Simulation summary

HSE06+D3(BJ) gives a neutral zinc self-interstitial in ZnSbI [No. 63] (30-atom cell) a computed widest gap near the Fermi level of 1.148 eV and a computed gap between filled and empty levels of 1.148 eV.
r2SCAN gives a mercury dopant on a silver site in Ag2BiAlS4 [No. 31] (1 in 8) a computed widest gap near the Fermi level of 1.032 eV and a computed gap between filled and empty levels of 0.000 eV.
BLYP predicts that an indium dopant on a hafnium site in BaPbHf2O6 [No. 38] (1 in 6) has a computed widest gap near the Fermi level of 3.980 eV and a computed gap between filled and empty levels of 0.000 eV.
HISS+SOC predicts that Cd3Zn3S4Te2 [No. 8] has a computed widest gap near the Fermi level of 1.478 eV and a computed gap between filled and empty levels of 1.478 eV.
HSE06 gives Cs2CaCd2Te4 [C2/m] a computed widest gap near the Fermi level of 2.360 eV and a computed gap between filled and empty levels of 2.360 eV.
r2SCAN gives a lithium dopant on a magnesium site (site 1 of 2) in Mg3Cd3Zn2S8 [No. 81] (1 in 6) a computed widest gap near the Fermi level of 2.632 eV and a computed gap between filled and empty levels of 0.000 eV.
HSE06 gives Mo substituting for W (site 2 of 2) in CuBiW2O8 [P1] (1 in 8) (remark: doubtful: the cells may differ in a second way, such as a distortion that only some of them made, so their differences needn't come from the stated change) a computed widest gap near the Fermi level of 1.800 eV and a computed gap between filled and empty levels of 1.800 eV. Experimentally, undoped CuBiW2O8 (P1) has a band gap of 1.97 eV (powder, band-edge photoluminescence).
PBEsol predicts that Rh substituting for W (6-fold site) in La2W2O9 [P-1] (1 in 4) (remark: doubtful) has a computed widest gap near the Fermi level of 1.274 eV.
r2SCANh gives a rubidium dopant on a potassium site (6-fold site) in K2NaBP2 [No. 12] (1 in 12) a computed widest gap near the Fermi level of 2.640 eV and a computed gap between filled and empty levels of 2.640 eV.
ωB97X gives Al6C3N2 [No. 166] a computed widest gap near the Fermi level of 5.375 eV and a computed gap between filled and empty levels of 5.375 eV.
HSE06 predicts that Ag2SnSeTe2 [Cm] has a computed widest gap near the Fermi level of 0.470 eV and a computed gap between filled and empty levels of 0.470 eV.
HSE06 predicts that Hg substituting for Ga (site 1 of 4) in InGa4AlP6 [C2] (1 in 12) has a computed widest gap near the Fermi level of 1.798 eV and a computed gap between filled and empty levels of 0.000 eV.
HSE06 predicts that neutral interstitial oxygen in ScIn2AlN4 [No. 166] (32-atom cell) has a computed widest gap near the Fermi level of 2.676 eV and a computed gap between filled and empty levels of 2.676 eV.
DD-r2SCANH gives a chromium dopant on a copper site in delafossite CuGaO2 (14.3% Cr) a computed widest gap near the Fermi level of 1.531 eV, a computed gap between filled and empty levels of 1.531 eV, a net spin moment of the cell of 5 μB and a largest spin moment on one atom of 3.461 μB. In the lab, undoped CuGaO2 (R-3m) shows a band gap of 2.55 eV (powder, optical absorption).
evGW0@r2SCAN gives Rb3K2AuBi2 [No. 166] a computed widest gap near the Fermi level of 0.970 eV and a computed gap between filled and empty levels of 0.970 eV.
HSE12 gives a lutetium dopant on a lanthanum site in Ba2LaNbO6 [No. 12] (1 in 4) a computed widest gap near the Fermi level of 5.067 eV and a computed gap between filled and empty levels of 5.067 eV.